We ran Meep, on PBEsol on Cu2HfGa in P63/mmc (gap: HSE06, wavelength: 365, period: 100, width: 30, height: 150) and found that its WGP ER (λ = 365 nm) is 34.9 dB and its transmittance of the wire-grid polariser at a wavelength of 365 nm is 65 %.
We ran r2SCAN meta-GGA on the (101) surface of tetragonal Mn2Pd5Cu in No. 139 and found that its surface energy σ is 1.52 J/m².
When rhombohedral Ga2Hf5N3 in No. 166 (compare: mixture) is calculated with LDA against the same mixture relaxed again, the ΔE_LDA vs. competing-phase mixture is 22 meV/atom.
We ran r2SCAN+rVV10 on rock-salt ScS in Fm-3m and found that its computed bandgap energy is 0.00 eV. Experiment gives ScS (Fm-3m) a band gap of 0 eV (a metal, no gap).